Calculated properties

With r²SCAN, we obtain for AuSn2P2 (R-3m) a density ρ of 7.23 g/cc, an E_hull (compound itself excluded from the hull) of 71 meV atom⁻¹, a cohesive energy (E_coh) of 3.37 eV/atom and a total density of states (TDOS) at EF of 0.33 per eV per atom.
Calculations on LiLu2SbO6 (R3) with HSE yield a volume of 12.6 Å^3/atom.
Calculations on AlCuCa2Si2 (Pmmn) with GGA-PBE yield an E_form of -0.44 eV/atom.
With r²SCAN, we obtain for ZnCr2O4 (Fd-3m) a largest atomic magnetic moment of 2.40 μB, a net magnetization of 0.00 T and a ferromagnetic stabilization energy relative to the lowest competing magnetic order of -38 meV per magnetic atom.
With r²SCAN, we obtain for Cr2NiO4 (I4_1md) a largest atomic magnetic moment of 2.39 μB, a net magnetization of 0.65 T and a ferromagnetic stabilization energy relative to the lowest competing magnetic order of -87 meV per magnetic atom. Experiment gives Cr2NiO4 (Fddd) an ordered moment of 1.83 μB (for Ni, 2 K, neutron powder diffraction). Experiment gives Cr2NiO4 (spinel, Fd-3m) a saturation moment per atom of 0.0471 μB.
Calculations on Y3CHSe2 (P6_3/mmc) with DD-r2SCANH with spin-orbit coupling yield a minimum direct energy gap less the fundamental gap with the dielectric-dependent hybrid DD-r²SCANH of 0.22 eV.
Calculations on half-Heusler SnPtTh with HSE yield a theoretical minimum direct band gap of 1.24 eV.
With r2SCAN+rVV10, we obtain for Zr2Se3S (P-3m1) a net magnetic moment μ of 0.00 μB/atom.
With r2SCAN+rVV10, we obtain for CdCN2 (R-3m) (species: H2O, start: crystal) an energy liberated on incorporation of H2O of 1.08 eV per molecule and a first-step H2O uptake by mass of 11.8 %.
With DD-r2SCANH with spin-orbit coupling, we obtain for BaNaAs (P-62m) a theoretical band-gap energy of 1.72 eV.
Calculations on TcAuF7 (P-1) with r2SCAN+rVV10 yield a largest atomic magnetic moment of 1.01 μB and a net magnetization of 0.00 T.
Calculations on CaMoO3 (P-1) with r2SCAN+U yield a net magnetic moment μ of 0.00 μB/atom.
Calculations on LiSO3F (C2/m) with a fit to the RPA's screening (on r2SCAN's bands) yield a screening parameter μ of 1.40 Å⁻¹.
With r2SCAN+U fit to orders, mean field, we obtain for Cs2MgMnF6 (P4/mmm) (transition: Néel) a MFA antiferromagnetic transition temperature T_N by energy-mapping analysis of 29 K.
With r²SCAN, we obtain for HfGe2 (Cmcm) an E_form of -0.48 eV/atom.
Calculations on CaSr2TeO6 (C2/m) with r²SCAN yield an E_form of -2.61 eV/atom.
Calculations on HfCaNa2O4 (C2/m) with HSE yield a theoretical minimum direct band gap of 5.55 eV, a density ρ of 5.29 g/cc and an E_hull (compound itself excluded from the hull) of 28 meV atom⁻¹.
Calculations on PtPbS3 (Pnma) with r2SCAN+rVV10 yield a volume of 20.7 Å^3/atom.
With r²SCAN, we obtain for Ir2CsGe2 (I4/mmm) a density ρ of 8.80 g/cc, a cohesive energy (E_coh) of 4.85 eV/atom and a total density of states (TDOS) at EF of 0.541 per eV per atom.
With r²SCAN, we obtain for Mn2O3(OH) (Pmc21) a volume of 9.2 Å^3/atom.
Calculations on FeRbF4 (R3m) with r²SCAN yield a largest atomic magnetic moment of 3.97 μB, a net magnetization of 0.21 T and a ferromagnetic stabilization energy relative to the lowest competing magnetic order of -91 meV per magnetic atom.
Calculations on Co3O7P (R3m) with r2SCAN+U yield a largest atomic magnetic moment of 2.84 μB, a net magnetization of 0.00 T and a ferromagnetic stabilization energy relative to the lowest competing magnetic order of -198 meV per magnetic atom.
With r²SCAN, we obtain for SnRh2Sm2 (P4/mbm) an E_form of -0.82 eV/atom.
With r²SCAN, we obtain for CrTi2B6 (P6/mmm) a largest atomic magnetic moment of 2.00 μB, a net magnetization of 0.32 T, a magnitude of the spin polarization at the Fermi level of 33 % and a ferromagnetic stabilization energy relative to the lowest competing magnetic order of 89 meV per magnetic atom.
Calculations on Mo4Be3S11 (P-6) with HSE yield a theoretical band-gap energy of 2.40 eV.
With r2SCAN+U+rVV10, we obtain for K2Mn5Cl12 (C2/m) a density ρ of 2.84 g/cc and an E_hull (compound itself excluded from the hull) of 25 meV atom⁻¹.
With GGA-PBE, we obtain for ThBaO3 (Pnma) a volume of 18.5 Å^3/atom. Measurements on ThBaO3 (Pm-3m) find a volume of 17.98 Å³/atom (diffraction).
Calculations on Th3SiN (Cmcm) with r²SCAN yield an E_form of -0.94 eV/atom.
With r²SCAN, we obtain for Ni2Sr15Ba3 (R3m) an E_form of 0.01 eV/atom.
Calculations on Hf2LaNaS6 (C2/m) with r²SCAN yield a density ρ of 4.50 g/cc, an E_hull (compound itself excluded from the hull) of 67 meV atom⁻¹ and a cohesive energy (E_coh) of 5.45 eV/atom.
Calculations on CdCuFeGd6 (Immm) with r²SCAN yield a volume of 27.2 Å^3/atom.
With GGA-PBE, we obtain for beta-GaLiO2 a rigidity modulus of 47 GPa and a Young's modulus of 120 GPa.